Simulation summary

Task: estimate the SevenNet-0 (machine-learned potential) result for Cd2 Cl3 Ge2 N3 (R3, no. 146).
Answer: elastic constant C44 7.32 GPa and Poisson's ratio (Hill average) 0.353

Task: estimate the DFT (LDA) result for BiSbTe3 (R3m).
Answer: volume 31.4 Å³/atom

Task: estimate the DFT-PBEsol result for B1 rubidium chloride.
Answer: mean electronic relative permittivity 2.392, long-wavelength refractive index (mean over directions) 1.546 and birefringence (extraordinary less ordinary index) 0.000
When RbCl (Fm-3m) is measured, the electronic permittivity is 2.2 (low temperature) and the refractive index is 1.494 (at 589 nm).

Task: estimate the vdW-DF-cx result for ZrTiV4Si12 (P2).
Answer: volume 13.6 Å³/atom

Q: What does DFT-PBE give for NiPt (R-3m)?
A: The net magnetic moment is 0.51 μB/atom.
In experiments on NiPt (disordered, Fm-3m), the saturation moment per atom is 0.25 μB (disordered, vibrating sample magnetometer).

Q: What does DFT-r2SCAN give for Pb3ZrTi2O9 (Cmmm)?
A: The lattice constant a is 5.680 Å, the lattice constant b is 17.02 Å, the lattice constant c is 4.037 Å, the density is 8.106 g/cm³, the mean distance to the nearest neighbour is 2.095 Å and the shortest distance from Pb to its first shell of neighbours is 2.522 Å.

Task: estimate the GLLB-SC result for PbSnO3 (lead metastannate) (Amm2, no. 38).
Answer: calculated band gap 2.87 eV
In the lab, PbSnO3 (Fd-3m) shows a band gap of 2.8 eV (powder, UV-vis diffuse reflectance).

Q: What does DFT-PBEsol give for In1 Mo3 Se3 (P6_3/m, no. 176) ((0001) plane strained biaxially by -3%)?
A: The volume is 20.1 Å³/atom.

Task: estimate the DFT-PBE result for ordered Sc0.5Al0.5N (P3m1, no. 156) (in the unit cell of InAlN2).
Answer: mean distance to the nearest neighbour 1.998 Å and mean distance from the Sc site to its 4 nearest neighbours 2.105 Å

Q: What does DFT-PBEsol give for ordered Ge0.5SiSn0.5C (P3m1, no. 156) (uniaxial [11-20] strain of +0.8%)?
A: The density of states within about 0.4 eV of the Fermi level is 0.133 states/eV per atom, the energy relative to the unstrained cell is 0.431 meV/atom and the uniaxial stress, positive in tension is 1.202 GPa.

Task: estimate the DFT-PBEsol result for C1 Ge1 Si2 (P3m1, no. 156) ((0001) plane strained biaxially by -3%).
Answer: density of states within about 0.4 eV of the Fermi level 0.274 states/eV per atom

Task: estimate the DFT-PBEsol result for Al4 Co1 Ni3 (P4/mmm, no. 123) (6 GPa).
Answer: calculated band gap 0.00 eV